[DFT (PBE)] AuCu3Ge4 [P2/m], cell parameters taken from AuCu3Sn4: electronic DOS in a window of about ±0.2 eV centered on the Fermi energy = 0.428 states/eV per atom
[PBE+U] Y2Ni2O5 [Pbam]: formation energy from the elements = -2.6 eV per atom
[PET-OMat-S (machine-learned potential)] HfVN2 [Imm2]: softest optical mode frequency at q = 0 (negative if unstable) = 228.2 cm-1
[DFT (PBEsol)] rhombohedral elemental antimony, under an applied pressure of 1 GPa: length of lattice vector a = 4.307 Å, lattice constant c = 10.92 Å, mass per unit volume = 6.913 g/cm³, average nearest-neighbor distance = 2.924 Å, d_min(Sb–first shell) = 2.924 Å, longest Sb bond length in the first coordination shell = 3.257 Å; vs measured: Sb (R-3m) at ambient pressure: density = 6.69 g/cm³ (300 K); Sb (trigonal, R-3m) at ambient pressure: a = 4.307, c = 11.273 Å
[HSE06@PBE] InGaS2 [P-6m2], -2.4% uniaxial strain along [0001]: calculated energy gap = 1.6 eV
[DFT (PBE)] HgZnO2 [Cmmm], ε_[100] = +3.6%, uniaxial: length of lattice vector a = 8.341 Å, length of lattice vector b = 9.205 Å, lattice constant c = 3.351 Å, mass per unit volume = 7.694 g/cm³, average nearest-neighbor distance = 2.068 Å, d_min(Zn–first shell) = 1.993 Å
[hybrid DFT (HSE06)] AlBN2 [P-6m2], under an applied pressure of 4.5 GPa: calculated lowest direct bandgap = 3.261 eV
[PET-OMat-S (machine-learned potential)] RbBiTe2 [P63/mmc]: arithmetic mean of the Voigt and Reuss shear moduli = 12.73 GPa, Young's modulus E in the Hill approximation = 32.48 GPa, C11 = 41.01 GPa, C12 = 16.12 GPa, C13 = 16.17 GPa, C33 = 38.04 GPa
[GLLB-SC] MgZn3O4 [P3m1], +1.6% (0001) biaxial strain, out-of-plane dimension fixed: calculated lowest direct bandgap = 2.957 eV; vs measured: Mg0.25Zn0.75O (alloy, wurtzite, P63mc): band gap = 3.8 eV (film, 300 K, optical absorption)
[MACE-MPA-0 (machine-learned potential)] LaRu3Si2 [P6/mmm]: cell volume per atom = 17 A^3/atom; vs measured: LaRu3Si2 (P63/m): volume = 16.55 Å³/atom (diffraction)
[SevenNet-l3i5 (machine-learned potential)] WMoTe4 [P-6m2] (remark: doubtful: it includes the strain energy of another functional's geometry): formation energy from the elements = -0.2 eV per atom
[PBE+U] Tl2MnCrF7 [Imma]: magnetization M = 0.7 μ_B/atom